First-principles data

Formula  Symmetry  Case  Functional  Remark  Result  expt.
Mn3Fe3Pb2  P-6m2  on the lattice of Mn3Fe3Sn2  PBEsol  -  total magnetic moment per atom 1.38 μB per atom  -
rhombohedral TaTi  R-3m  -  PBEsol  -  DOS(EF) 1.486 states/eV per atom; Fermi velocity averaged over the Fermi surface 4.334 10⁵ m/s; ΔE (vs. P3m1 phase) -8.61 meV per atom  -
rhombohedral HgO2Zn  R3m  -  PET-OMAD-S (machine-learned potential)  -  volume 14.1 Å³/atom  -
rock-salt lanthanum monosulphide  -  -  AM05  -  N(E) within ~0.2 eV of EF 0.545 states/eV per atom; Fermi velocity averaged over the Fermi surface 7.252 10⁵ m/s; GH 43.26 GPa; polycrystalline Young's modulus (Hill) 111.5 GPa; second-order elastic constant C11 214.1 GPa; second-order elastic constant C12 24.66 GPa  -
Tl2VI6O18  P-1  -  PBE+U  -  volume 17.0 Å³/atom  -
PtAu  Pm-3m  -  PBE+rVV10L  -  N(E) within ~0.2 eV of EF 0.745 states/eV per atom; Fermi velocity averaged over the Fermi surface 4.332 10⁵ m/s  -
gamma-indium(II) selenide  R3m  uniaxial [11-20] strain of -1.6%  HSE06+D3(BJ)-ATM  doubtful: the step to a band edge, which was taken from another method's bands, may not hold here  computed lowest direct bandgap 0.963 eV  unstrained InSe (rhombohedral, R3m): smallest direct gap = 1.35 eV
diamond cubic elemental tin  -  (001) plane strained biaxially by -1.5%  GFN1-xTB (tight binding)  without LO-TO splitting  highest-frequency Γ mode without LO–TO splitting 219 cm^-1  Sn (alpha (diamond cubic), Fd-3m): highest zone-centre phonon = 196.7 cm⁻¹ (film, 300 K, Raman mapping)
tetragonal Fe2NiRu2  I4mm  -  PBEsol  -  total magnetic moment per atom 0.95 μB per atom  -
monoclinic GeN8Si3Sn2  Pm  (001) biaxial strain, ε∥ = -3%, ε⊥ = 0  PBEsol  doubtful  hole eff. mass (directional harmonic avg.) 3.241 m0  -
cubic BiO3Rb  Pm-3m  -  LDA  -  volume 15.3 Å³/atom  -
hexagonal GaHf  P-6m2  -  PBE  -  N(E) within ~0.2 eV of EF 1.081 states/eV per atom; Fermi velocity averaged over the Fermi surface 3.789 10⁵ m/s  -
monoclinic CCrNTi  Cm  P = 4.5 GPa  PBEsol  -  longest C bond length in the first coordination shell 2.101 Å; (V − V0)/V0 -1.552 %  -
Ni  Im-3m  at 4.5 GPa  PBEsol  doubtful  total magnetic moment per atom 0.49 μB per atom  Ni (bcc, Im-3m): saturation moment per atom = 0.52 μB (film, grown on GaAs(100), thickness up to 3.5 nm)
MgZn3O4  R3m  +1% uniaxial strain along [1-100]  rigid-ion Morse (force field)  -  strain-induced change in total energy 0.360 meV per atom; uniaxial stress (+ tensile, − compressive) 1.004 GPa  -
rhombohedral CoRuSi4  R-3m  P = 4 GPa  vdW-DF-cx  -  computed band gap 0.00 eV  -
tetragonal CdS2Sn4Te3  I4mm  -  r2SCAN  -  heat of formation -0.31 eV atom⁻¹  -
orthorhombic N2NbV  Pmm2  (001) biaxial strain, ε∥ = +1.6%, ε⊥ = 0  r2SCAN  without LO-TO splitting  highest-frequency Γ mode without LO–TO splitting 609 cm^-1  -
rhombohedral N5Sc4Y  R-3m  -  PET-OMAD-S (machine-learned potential)  -  K0 195 GPa  -
CdMgCl4  -  sheet  PBE  -  computed lowest direct bandgap 4.163 eV  -
tetragonal Au2O2Se  I4/mmm  -  PBE+D3  -  volume 14.8 Å³/atom  -
monoclinic Se2Te2Ti5  C2/m  (100) plane strained biaxially by -1.2%  PET-OMAD-S (machine-learned potential)  -  volume 18.6 Å³/atom  -
hexagonal HScTe3Zn2  P-6m2  -  optB88-vdW  -  N(E) within ~0.2 eV of EF 0.159 states/eV per atom  -
tetragonal P2Pd  I4/mmm  -  vdW-DF-C09  -  lowest zone-center optical phonon frequency (negative if imaginary) -229.9 cm^-1  -